Simulation summary

Al$_2$GaN$_3$ [I4/mmm] | GGA-PBEsol | lattice parameter along the a axis: 2.903 Å | cell length c: 12.34 Å
Ga$_3$PAs$_2$ [P6$_3$mc] | GGA-PBEsol | lattice parameter along the a axis: 3.936 Å | cell length c: 19.47 Å | ρ: 4.958 g cm⁻³ | ⟨d$_{NN}$⟩: 2.401 Å | separation of the closest pair of atoms: 2.366 Å
Pb$_3$ZrTi$_2$O$_9$ [Pmm2], F incorporated on the O sublattice (F$_\text{O}$) (site 2 of 6), on 1 of 18 sublattice sites | GGA-PBEsol | lattice parameter along the a axis: 3.978 Å | cell parameter along the b axis: 12.39 Å | cell length c: 3.979 Å | average of the 2 shortest interatomic distances from the doping site: 2.264 Å | ΔV$_{atom}$/V$_{atom}$: -1.840 %
alpha-Pt$_2$Si | GGA-PBEsol | lattice parameter along the a axis: 3.930 Å | cell length c: 5.944 Å [experiment: a = 3.948, c = 5.963 Å (diffraction)]
LaPd$_2$Sb$_2$ [P4/nmm] | r²SCAN | lattice parameter along the a axis: 4.696 Å | cell length c: 10.42 Å | ρ: 8.606 g cm⁻³ | ⟨d$_{NN}$⟩: 2.804 Å | separation of the closest pair of atoms: 2.605 Å [experiment: a = 4.568, c = 10.266 Å (CaBe2Ge2 type, polycrystal, x-ray diffraction)]
ThMnSe$_3$ [Cmcm], P incorporated on the Se sublattice (P$_\text{Se}$) (5-fold site), 16.7% P substitution | GGA-PBEsol (remark: not the ground state) | lattice parameter along the a axis: 3.925 Å | cell parameter along the b axis: 11.16 Å | cell length c: 9.404 Å | average of the 5 shortest interatomic distances from the doping site: 2.712 Å | ΔV$_{atom}$/V$_{atom}$: -9.382 %
ordered Hg$_{0.5}$Mg$_{0.5}$Se [P6$_3$mc] | r²SCAN | lattice parameter along the a axis: 4.297 Å | cell length c: 13.96 Å
ScInSi2O7 [C2], Sn substituting for In, 1 in 4 | GGA-PBEsol | lattice parameter along the a axis: 6.601 Å | cell parameter along the b axis: 8.585 Å | cell length c: 4.702 Å | average of the 6 shortest interatomic distances from the doping site: 2.245 Å | ΔV$_{atom}$/V$_{atom}$: 0.579 %
α-ZrSi [Pnma], W substituting for Zr, 25% W | GGA-PBEsol | lattice parameter along the a axis: 6.712 Å | cell parameter along the b axis: 3.769 Å | cell length c: 5.161 Å | average of the 7 shortest interatomic distances from the doping site: 2.661 Å | ΔV$_{atom}$/V$_{atom}$: -5.552 %
InGa$_3$Al$_2$Sb$_6$ [P3m1] | r²SCAN | lattice parameter along the a axis: 4.381 Å | cell length c: 21.73 Å
ordered In$_{0.5}$Ga$_{0.5}$Te [P-6m2], Hg incorporated on the In sublattice (Hg$_\text{In}$), on 1 of 8 sublattice sites | PBE+D3(BJ) | lattice parameter along the a axis: 4.198 Å | cell length c: 16.57 Å | average of the 4 shortest interatomic distances from the doping site: 2.820 Å | ΔV$_{atom}$/V$_{atom}$: -1.407 %
Ba$_2$CuHgS$_4$ [P4/mmm] | r²SCAN | lattice parameter along the a axis: 4.588 Å | cell length c: 11.14 Å
ScInGa$_2$O$_6$ [R3] | GGA-PBEsol | lattice parameter along the a axis: 5.192 Å | cell length c: 14.04 Å
ZrTa$_4$C$_5$ [R-3m], B incorporated on the C sublattice (B$_\text{C}$) (site 3 of 3), 20% B substitution | GGA-PBEsol | lattice parameter along the a axis: 3.186 Å | cell length c: 39.12 Å | average of the 6 shortest interatomic distances from the doping site: 2.269 Å | ΔV$_{atom}$/V$_{atom}$: 1.671 %
MoSi$_2$ [Fmmm], Nb incorporated on the Mo sublattice (Nb$_\text{Mo}$), biaxial ε$_∥$ = +0.75% on (110), doping level 1/9 | GGA-PBE | lattice parameter along the a axis: 4.552 Å | cell parameter along the b axis: 4.582 Å | cell length c: 7.928 Å | average of the 10 shortest interatomic distances from the doping site: 2.650 Å | ΔV$_{atom}$/V$_{atom}$: 0.354 %
zinc-blende CuCl, Br incorporated on the Cl sublattice (Br$_\text{Cl}$), on 1 of 16 sublattice sites | r²SCAN | lattice parameter along the a axis: 5.375 Å | average of the 4 shortest interatomic distances from the doping site: 2.445 Å | ΔV$_{atom}$/V$_{atom}$: 0.972 %